According to HSE, IrZn2MgO6 (space group R3, no. 146) has a calculated minimum direct energy gap of 1.65 eV. At the HSE level, NpMgSr2O6 (space group P2_1/c, no. 14) shows a calculated minimum direct energy gap of 4.27 eV. At the GW (G0W0 from r2SCAN) level, Si2BP (space group I-42d, no. 122) shows a calculated minimum direct energy gap of 1.07 eV, a Z_VBM of 0.78 and a Z factor at the conduction band edge of 0.80. At the r2SCAN+U level, CrMgCsF6 (space group P312, no. 149) shows a calculated minimum direct energy gap of 4.18 eV. According to HSE, K2OsO6H4 (space group I4/mmm, no. 139) has a calculated minimum direct energy gap of 1.79 eV, a calculated fundamental gap including spin–orbit effects of 1.87 eV and a calculated direct band gap with SOC of 1.97 eV. According to HSE, MgCu2Rb3Cl9 (space group P-3m1, no. 164) has a calculated minimum direct energy gap of 1.10 eV. According to GW (G0W0 from r2SCAN), dibarium silicate (Ba2SiO4) (space group P2_1/m, no. 11) has a calculated minimum direct energy gap of 7.11 eV, a Z_VBM of 0.78, a Z factor at the conduction band edge of 0.86, a calculated fundamental gap including spin–orbit effects of 7.08 eV and a calculated direct band gap with SOC of 7.11 eV. At the HSE level, potassium hexachloromanganate(IV) (K2MnCl6) (space group Fm-3m, no. 225) shows a calculated minimum direct energy gap of 2.03 eV. At the HSE level, MoK2RbO4 (space group Fmm2, no. 42) shows a calculated minimum direct energy gap of 2.15 eV. According to r²SCAN, K2SbO2(PO4) (space group Pnma) has a calculated minimum direct energy gap of 3.52 eV and a calculated fundamental gap including spin–orbit effects of 3.52 eV. According to HSE, Gd5O4(SeO3)2Br3 (space group C2/m) has a calculated minimum direct energy gap of 5.05 eV. At the HSE level, ScCuEuS3 (space group P2_1/m, no. 11) shows a calculated minimum direct energy gap of 1.05 eV. As measured, ScCuEuS3 (Cmcm) has a band gap of 1.63 eV (powder, diffuse reflectance). According to HSE, UCaLi2F8 (space group I-4, no. 82) has a calculated minimum direct energy gap of 3.44 eV. According to HSE, Mn2Rb3Br2Cl5 (space group I4/mmm, no. 139) has a calculated minimum direct energy gap of 5.41 eV. At the r²SCAN level, ZrCaTlF7 (space group Cmcm, no. 63) shows a calculated minimum direct energy gap of 6.01 eV and a calculated fundamental gap including spin–orbit effects of 5.61 eV. According to HSE, PaFrS3 (space group Pm-3m, no. 221) has a calculated minimum direct energy gap of 2.08 eV, a calculated fundamental gap including spin–orbit effects of 1.83 eV and a calculated direct band gap with SOC of 1.83 eV. At the r2SCAN+rVV10 level, Tl2LiCsBr8 (space group R32, no. 155) shows a calculated minimum direct energy gap of 2.08 eV and a calculated fundamental gap including spin–orbit effects of 1.91 eV. According to HSE, indium(II) sulfide (InS) (space group R3m, no. 160) has a calculated minimum direct energy gap of 1.66 eV and a calculated fundamental gap including spin–orbit effects of 1.66 eV. When InS (β, orthorhombic) is measured, the smallest direct gap is 2.58 eV. When InS (β, orthorhombic, Pnnm) is measured, the band gap is 2.07 eV (indirect). At the HSE level, C12H14CdN4O7S (space group Cc) shows a calculated minimum direct energy gap of 3.52 eV and a calculated fundamental gap including spin–orbit effects of 3.52 eV. According to HSE, SnEu3I8 (space group R-3m, no. 166) has a calculated minimum direct energy gap of 2.06 eV. According to HSE, HfBaSe3 (space group P-1, no. 2) has a calculated minimum direct energy gap of 0.62 eV, a calculated fundamental gap including spin–orbit effects of 0.47 eV and a calculated direct band gap with SOC of 0.47 eV. According to r2SCAN+rVV10, AuBiS2 (space group P1, no. 1) has a calculated minimum direct energy gap of 1.41 eV and a calculated fundamental gap including spin–orbit effects of 0.97 eV. According to r2SCAN+U, Sr2CuP2O8 (space group C2/m, no. 12) has a calculated minimum direct energy gap of 2.55 eV. At the HSE level, Sc2La2BaO7 (space group P4_2/mnm, no. 136) shows a calculated minimum direct energy gap of 5.37 eV and a calculated fundamental gap including spin–orbit effects of 5.31 eV. At the HSE level, AcNa3O3 (space group Pm-3m, no. 221) shows a calculated minimum direct energy gap of 1.72 eV, a calculated fundamental gap including spin–orbit effects of 1.28 eV and a calculated direct band gap with SOC of 1.28 eV. According to HSE, WCu3O6 (space group Pa-3, no. 205) has a calculated minimum direct energy gap of 3.51 eV and a calculated fundamental gap including spin–orbit effects of 3.49 eV. At the HSE level, Rb3La2BiSe6 (space group C2/m) shows a calculated minimum direct energy gap of 3.50 eV, a calculated fundamental gap including spin–orbit effects of 2.73 eV and a calculated direct band gap with SOC of 2.77 eV. According to HSE, MnPS (space group P21/c) has a calculated minimum direct energy gap of 0.74 eV. At the HSE level, Sn2CaS4 (space group Pnma, no. 62) shows a calculated minimum direct energy gap of 2.21 eV, a calculated fundamental gap including spin–orbit effects of 1.97 eV and a calculated direct band gap with SOC of 2.20 eV. At the HSE level, Sr2MnWO6 (space group C2/m) shows a calculated minimum direct energy gap of 3.04 eV and a calculated fundamental gap including spin–orbit effects of 2.99 eV. According to HSE, CrNaGeS3 (space group P2_1/m, no. 11) has a calculated minimum direct energy gap of 1.90 eV. According to GW (G0W0 from r2SCAN), BiCa2Ba2AsO (space group I4mm, no. 107) has a calculated minimum direct energy gap of 1.28 eV, a Z_VBM of 0.76, a Z factor at the conduction band edge of 0.77, a calculated fundamental gap including spin–orbit effects of 0.84 eV and a calculated direct band gap with SOC of 0.84 eV.